Calculated properties

| Crystal | Symmetry | System | Method | Remark | Result | measured |
|---|---|---|---|---|---|---|
| BiSbSe<sub>2</sub>Te | R3m | nanosheet, 1-layer | DFT-PBEsol | - | ionization potential 5.4 eV | - |
| Ti-Co-Al compound Ti<sub>2</sub>CoAl<sub>3</sub> | P4mm | (110) surface plane, d<sub>slab</sub> = 8.2 Å | DFT-PBE | - | density of states within about 0.2 eV of the Fermi level 0.878 states/eV per atom | - |
| Al4P2AsSb | Cm | (010) surface, 8.1 Å film | DFT-PBE | - | calculated smallest direct gap 1.298 eV | - |
| lead zinc telluride (PbZnTe<sub>2</sub>) | P6<sub>3</sub>mc | nanosheet, 2 layers thick | r²SCAN+D3(BJ) | doubtful | electron affinity 4.0 eV | - |
| Pb2ZrTiO6 | Amm2 | - | HSEsol | - | calculated smallest direct gap 3.196 eV | - |
| (100)-oriented orthorhombic tungsten phosphide surface | - | d<sub>slab</sub> = 11.5 Å | PBE+rVV10L | - | density of states within about 0.2 eV of the Fermi level 0.494 states/eV per atom | - |
| magnesium beryllium oxide (Mg<sub>3</sub>BeO<sub>4</sub>) | Cm | - | HSE06@PBE | - | calculated band gap 5.4 eV | - |
| magnesium zinc oxide (Mg<sub>3</sub>ZnO<sub>4</sub>) | P2<sub>1</sub>/m | nitrogen dopant on an oxygen site (next to 3 Mg and 3 Zn), 1-in-16 replacement | DFT-PBE | - | largest spin moment on one atom 0.388 μB | - |
| Ca<sub>4</sub>F<sub>6</sub>BrCl | Pm | - | DFT-r2SCAN | - | mean electron effective mass 0.62 electron masses | - |
| wolframite-type MgWO4 | P2/c | (010) surface, 11.5 Å film | DFT-PBEsol | - | calculated band gap 3.5 eV | bulk MgWO4 (wolframite, monoclinic, P2/c): band gap 4.06 eV |
| tin magnesium titanium telluride (SnMgTiTe<sub>4</sub>) | - | neutral missing titanium atom in a sheet, 28-atom supercell, referenced to the pure elements | DFT-r2SCAN | doubtful: it includes the strain energy of another functional's geometry | formation energy 2.2 eV | - |
| hafnium titanium niobium nitride (HfTiNb<sub>2</sub>N<sub>4</sub>) | Pmm2 | - | DFT-PBEsol | - | lattice constant a 2.992 Å; lattice constant b 5.368 Å; lattice constant c 5.168 Å | - |